Simulation summary

NiAs-type BiMn | DFT (r2SCAN) | volume per atom: 24.3 Å^3/atom; vs lab value: volume 24.50 Å³/atom (diffraction)
Sr2Al2HfO7 (P-421m), (100) surface | DFT (r2SCAN) | γ_surf: 1.30 J/m2
(2 1 3) B₂S surface (I4₁/amd, #141) | DFT (r2SCAN) | γ_surf: 1.68 J/m2
NbPtLaO₆ (P2₁/c, #14) | DFT (r2SCAN) | volume per atom: 12.9 Å^3/atom
Mg2O(CN2) (C2/m) | r2SCAN+rVV10 | formation energy from the elements: -1.50 eV atom⁻¹
(1 0 7) Ta₁₀Hf₉O₁₆H₁₃ surface (I4̄m2, #119) | r2SCAN+rVV10 | γ_surf: 1.99 J/m2
Sr2YBiSe5 (C2) | DFT (r2SCAN) | calculated minimum direct energy gap: 2.52 eV
MoMg₃N₄ (P2/c, #13) | DD-RSH-CAM with spin-orbit coupling | calculated DD-RSH-CAM direct–fundamental gap difference E_g,dir − E_g: 0.26 eV